rhombohedral PbSi5N8 (space group R-3m), (0001) plane strained biaxially by +4.5% by DFT (PBEsol) => strain energy 66.85 meV per atom, mean biaxial stress (tension positive) 23.37 GPa
orthorhombic intermetallic Ti2ZnSn (space group Pmmm), under an applied pressure of 6 GPa by PET-OMat-S (machine-learned potential) => average volume per atom 17 Å³/atom
Ge2SiN4 (space group Fd-3m) by MACE-MPA-0 (machine-learned potential) => Vickers hardness predicted by an empirical model 29.34 GPa, speed of sound (longitudinal, polycrystalline) 9.287 km s⁻¹, polycrystalline shear wave velocity 5.853 km s⁻¹, θD from the mean sound velocity 902.5 K
trigonal cadmium mercury telluride CdHg2Te3 (space group P3m1) by Stillinger-Weber (force field) => lowest optical-branch frequency at the BZ center (negative for an imaginary mode) 33.35 cm^-1
wurtzite indium arsenide (space group P6_3mc), (0001) plane strained biaxially by +2% by r²SCAN+D3(BJ) => lowest optical-branch frequency at the BZ center (negative for an imaginary mode) 38.27 cm^-1
PbCdS2 (space group Cm), -1.5% uniaxial strain along [001] by DFT (PBE) => d_max from Pb to its first coordination shell 3.016 Å, mean strain normal to the load axis 0.513 %
orthorhombic tridymite (silica) (space group C222_1), +4.5% strain applied along the [010] axis by DFT (PBEsol) => unit-cell parameter a 4.989 Å, b lattice parameter 9.269 Å, cell length c 8.205 Å, D_calc 2.103 g/cm3, average nearest-neighbor distance 1.616 Å, shortest Si–X distance (X in the first shell) 1.611 Å [experimental value: SiO2 (C2221): a = 5.034, b = 8.755, c = 8.212 Å (diffraction, on the paper's own axes); unstrained SiO2 (α-tridymite, C2221): density = 2.26 g/cm³ (natural mineral)]
orthorhombic Cd2ZnSeTe2 (space group Imm2) by r2SCAN meta-GGA => electron band mass 0.10 mₑ
monoclinic CrTiCN (space group Cm), (001) plane strained biaxially by +3.6% by DFT-LDA => calculated band gap 0.0 eV
trigonal ordered Mg0.5Cd0.25Zn0.25Se (space group P3m1) by PET-OMAD-S+D3(BJ) (machine-learned potential) => C44 11.49 GPa, Poisson's ratio (Voigt–Reuss–Hill average) 0.380, speed of sound (longitudinal, polycrystalline) 4.048 km s⁻¹, polycrystalline shear wave velocity 1.778 km s⁻¹, θD from the mean sound velocity 204.9 K
tetragonal intermetallic CePd2Ga2 (space group P4/nmm), (110) plane strained biaxially by -1.5% by DFT (PBEsol) (remark: doubtful: the average over energy may be far from the value at the Fermi level itself, and can even change the other way) => average DOS within approximately ±0.2 eV of the Fermi level 1.597 states/eV per atom
InAl2N3 (space group Cmc21), +1.5% uniaxial strain along [001] by DFT (PBEsol) => electron band mass 0.22 mₑ
cubic sodium silver iodide NaAg3I4 (space group P-43m), (001) plane strained biaxially by +1.5% by DFT (PBEsol) => average volume per atom 36 Å³/atom
Bi2InSbS6, free-standing 2D crystal by DFT (PBEsol) => electron band mass 0.20 mₑ
trigonal ordered MoS0.25Se1.75 (space group P3m1), (0001) plane strained biaxially by +1% by HSE06@PBE => calculated lowest direct bandgap 1.488 eV
TiO2 (space group P6222) by DFT (PBEsol) => average volume per atom 20 Å³/atom [experimental value: TiO2 (P42/mnm): volume = 10.41 Å³/atom (diffraction)]
tetragonal sodium silver oxide NaAgO (space group I4/mmm), I-4m2 starting geometry by MACE-MPA-0 (machine-learned potential) => average volume per atom 18 Å³/atom [experimental value: volume = 17.43 Å³/atom (diffraction)]
hexagonal intermetallic Nb2NiCo3 (space group P6_3/mmc) by PET-OMat-S (machine-learned potential) => Hill-averaged shear modulus GH 76.55 GPa, Young's modulus (Voigt–Reuss–Hill average) 203.1 GPa, C11 336.5 GPa, C12 137.3 GPa, C13 125.2 GPa, C33 309.7 GPa
tetragonal ordered Ge0.5Si0.5O2 (space group P-42_1m) by PET-OMat-S (machine-learned potential) => average volume per atom 9 Å³/atom
monoclinic ordered BaSi0.5Ge0.5F6 (space group C2/m) by DFT (PBEsol) => enthalpy of formation -3.3 eV/atom
LaLuO3 (space group P3m1) by r2SCAN meta-GGA => electron band mass 1.09 mₑ
hexagonal iron silicide Fe5Si3 (space group P6_3/mcm), (0001) biaxial strain, ε∥ = -3.6%, ε⊥ = 0 by DFT-LDA => average DOS within approximately ±0.4 eV of the Fermi level 0.841 states/eV per atom, spin polarization P close to the Fermi level -30.25 %, largest atomic spin magnetic moment 1.606 μ_B [experimental value: unstrained Fe5Si3 (D8_8 (Mn5Si3 type), P63/mcm): ordered moment = 1.55 μB (for Fe, 0 K, 6g site)]
trigonal AlSbNP (space group P3m1) by WC (remark: doubtful: it includes the strain energy of another functional's geometry) => enthalpy of formation -0.2 eV/atom
trigonal intermetallic Co3PdMn2 (space group P3m1) by DFT (PBEsol) => unit-cell parameter a 2.515 Å, cell length c 12.21 Å, D_calc 9.755 g/cm3, average nearest-neighbor distance 2.430 Å, shortest Pd–X distance (X in the first shell) 2.515 Å, d_max from Pd to its first coordination shell 2.638 Å
NbWSi4 (space group C2/m), -1.5% uniaxial strain along [010] by DFT (PBE) => d_max from W to its first coordination shell 2.685 Å, mean strain normal to the load axis 0.433 %
orthorhombic hafnium tantalum niobium nitride HfTa2NbN4 (space group Cmmm), under an applied pressure of 3 GPa by DFT (PBE) => calculated band gap 0.0 eV
WC-type vanadium nitride (space group P-6m2) by DFT (PBE) => D_calc 6.264 g/cm3, average nearest-neighbor distance 2.063 Å, unit-cell parameter a 2.741 Å, cell length c 2.647 Å, minimum nearest-neighbour distance for V 2.063 Å [experimental value: VN (cubic, Fm-3m): density = 6.11 g/cm³]
VS2, sheet by DFT (PBE) => net magnetization 0.3 μB/atom
trigonal MoSeTe (space group P-3m1), (0001) biaxial strain, ε∥ = +3%, ε⊥ = 0 by PBE+D3(BJ) => lowest optical-branch frequency at the BZ center (negative for an imaginary mode) 26.09 cm^-1
orthorhombic magnesium zinc oxide Mg5ZnO6 (space group Cmmm), (001) plane strained biaxially by +0.5% by DFT (PBEsol) => calculated lowest direct bandgap 3.734 eV
rhombohedral manganese iron telluride Mn2FeTe3 (space group R32), (0001) plane strained biaxially by -2.25% by WC => average DOS within approximately ±0.4 eV of the Fermi level 1.036 states/eV per atom, spin polarization P close to the Fermi level -39.22 %, largest atomic spin magnetic moment 3.574 μ_B
cubic MgGe2TeO6 (space group Fm-3m) by RPBE => electron band mass 0.33 mₑ